First-principles data

Within mTASK, Bi₂RuScO₆ (space group No. 123) is found to have an average DOS within approximately ±0.2 eV of the Fermi level of 0.248 states/eV per atom, a spin polarization P close to the Fermi level of -78.52 % and a maximum atom-resolved spin moment of 1.118 Bohr magnetons.
Within HSE06, GdPd2Si2 (space group I4/mmm) (-4.5% uniaxial strain along [001], other dimensions held) is found to have an average DOS within approximately ±0.2 eV of the Fermi level of 0.319 states/eV per atom, a spin polarization P close to the Fermi level of -2.48 % and a maximum atom-resolved spin moment of 7.093 Bohr magnetons.
Ag₅Al₄ (space group No. 2) (-0.75% uniaxial deformation along [001]) was studied in r2SCAN, where its average DOS within approximately ±0.2 eV of the Fermi level equals 0.195 states/eV per atom, its ΔE vs. the undeformed cell equals 0.398 meV/atom and its uniaxial normal stress (compression negative) equals -1.106 GPa.
ScPt₂Cd (space group No. 225) was studied in r2SCAN, where its average DOS within approximately ±0.2 eV of the Fermi level equals 0.442 states/eV per atom and its Fermi velocity averaged over the Fermi surface equals 8.009 10⁵ m/s.
Within HSE06, Cr₃Ir (space group No. 221) is found to have an average DOS within approximately ±0.2 eV of the Fermi level of 0.732 states/eV per atom and a Fermi velocity averaged over the Fermi surface of 6.017 10⁵ m/s.
Within r2SCAN, CoAl₃ (space group No. 194) (+1.5% uniaxial deformation along [0001]) is found to have an average DOS within approximately ±0.2 eV of the Fermi level of 0.184 states/eV per atom, a ΔE vs. the undeformed cell of 2.772 meV/atom and a uniaxial normal stress (compression negative) of 4.217 GPa.
Within r2SCAN, Sn4SiGe3 (space group R3m) is found to have an average DOS within approximately ±0.2 eV of the Fermi level of 0.096 states/eV per atom.
Within LDA, Ba5Mg (space group C2/m) is found to have an average DOS within approximately ±0.2 eV of the Fermi level of 1.588 states/eV per atom.
Within r2SCAN, Fe₃Sn (space group No. 194) (+1% uniaxial deformation along [1-100]) is found to have an average DOS within approximately ±0.2 eV of the Fermi level of 0.531 states/eV per atom, a spin polarization P close to the Fermi level of -30.13 % and a maximum atom-resolved spin moment of 2.618 Bohr magnetons. As measured, unstrained Fe3Sn (P63/mmc) has an ordered moment of 2.2 μB (for Fe, saturation magnetisation).
Within r2SCAN, Zr₅Se₄ (space group No. 87) is found to have an average DOS within approximately ±0.2 eV of the Fermi level of 0.629 states/eV per atom.
Within r2SCAN, Ge2HgS2Te (space group P-3m1) (at 3 GPa) is found to have an average DOS within approximately ±0.2 eV of the Fermi level of 0.168 states/eV per atom.
Within PBEsol, Fe₂AlS₂ (space group No. 139) is found to have an average DOS within approximately ±0.2 eV of the Fermi level of 0.297 states/eV per atom.
Within OFR2, Pd₃Ag₂Bi (space group No. 65) is found to have an average DOS within approximately ±0.2 eV of the Fermi level of 0.372 states/eV per atom.
Cr2Ir2C (space group R-3m) was studied in PBEsol, where its average DOS within approximately ±0.2 eV of the Fermi level equals 0.766 states/eV per atom.
Within HSE06, Mg₂Ti₄CN (space group No. 164) (fixed Mg₂Zr₄CN cell) is found to have an average DOS within approximately ±0.2 eV of the Fermi level of 0.535 states/eV per atom.
Within HSEsol, RuPtRhAl (space group No. 216) (fixed RuPtNiAl cell) (remark: doubtful: the average over energy may be far from the value at the Fermi level itself, and can even change the other way) is found to have an average DOS within approximately ±0.2 eV of the Fermi level of 1.040 states/eV per atom.
Ta₂Mn₃Ge (space group No. 166) (parallel (FM) spin order) was studied in PBEsol, where its average DOS within approximately ±0.2 eV of the Fermi level equals 0.925 states/eV per atom, its spin polarization P close to the Fermi level equals 58.02 % and its maximum atom-resolved spin moment equals 1.087 Bohr magnetons.
Within PBEsol, BiAlPAs (space group No. 25) is found to have an average DOS within approximately ±0.2 eV of the Fermi level of 0.270 states/eV per atom.
Within BEEF-vdW, Au₄Ga (space group No. 121) is found to have an average DOS within approximately ±0.2 eV of the Fermi level of 0.383 states/eV per atom.
Within r2SCAN, Pb2HgZnSe4 (space group Pmmm) is found to have an average DOS within approximately ±0.2 eV of the Fermi level of 0.286 states/eV per atom.
Within LDA, NiCo2Ga3 (space group P4/mmm) is found to have an average DOS within approximately ±0.2 eV of the Fermi level of 0.522 states/eV per atom.
Within r2SCAN+rVV10, Pt3Se4Te2 (space group Cm) is found to have an average DOS within approximately ±0.2 eV of the Fermi level of 0.286 states/eV per atom.
Within BEEF-vdW, Y₄AlBi₅ (space group No. 87) (fixed Y₄AlSb₅ cell) is found to have an average DOS within approximately ±0.2 eV of the Fermi level of 0.389 states/eV per atom.
Within rev-vdW-DF2, Ta2NbB6 (space group R-3m) is found to have an average DOS within approximately ±0.2 eV of the Fermi level of 0.337 states/eV per atom.
Within r2SCAN, TiPt₃Li₂ (space group No. 65) (fixed TiPt₃Au₂ cell) is found to have an average DOS within approximately ±0.2 eV of the Fermi level of 0.429 states/eV per atom.
TiWO₅ (space group No. 38) was studied in PBEsol, where its average DOS within approximately ±0.2 eV of the Fermi level equals 0.109 states/eV per atom.
Within PBEsol, Zr₃WSe₆ (space group No. 148) is found to have an average DOS within approximately ±0.2 eV of the Fermi level of 0.613 states/eV per atom.
Within r2SCAN, HgCd₂S₂Se (space group No. 107) is found to have an average DOS within approximately ±0.2 eV of the Fermi level of 0.255 states/eV per atom.
Within PBEsol, Zr₂Ir₃CuSi₄ (space group No. 115) ((001)-plane biaxial strain: +3%, cell clamped out of plane) is found to have an average DOS within approximately ±0.2 eV of the Fermi level of 0.480 states/eV per atom, a ΔE vs. the undeformed cell of 32.08 meV/atom and an average in-plane stress (tensile positive) of 10.42 GPa.
VMnAl2 (space group P4/mmm) (+1.5% biaxial strain in the (001) plane) was studied in PBEsol, where its average DOS within approximately ±0.2 eV of the Fermi level equals 0.679 states/eV per atom, its Fermi velocity averaged over the Fermi surface equals 2.953 10⁵ m/s, its spin polarization P close to the Fermi level equals -8.61 %, its maximum atom-resolved spin moment equals 2.170 Bohr magnetons, its magnetocrystalline anisotropy K per atom (K > 0 for an easy axis) equals 0.069 meV/atom and its magnetocrystalline anisotropy energy density (positive for an easy axis) equals 0.829 MJ/m³.
SrFe₂Se₆ (space group No. 162) was studied in vdW-DF2 (remark: doubtful: the cell's symmetry or starting geometry may have kept it from a lower structure), where its average DOS within approximately ±0.2 eV of the Fermi level equals 0.794 states/eV per atom, its spin polarization P close to the Fermi level equals -17.17 % and its maximum atom-resolved spin moment equals 1.740 Bohr magnetons.
Within EV93, Pb₃Ge₆C (space group No. 160) is found to have an average DOS within approximately ±0.2 eV of the Fermi level of 0.406 states/eV per atom.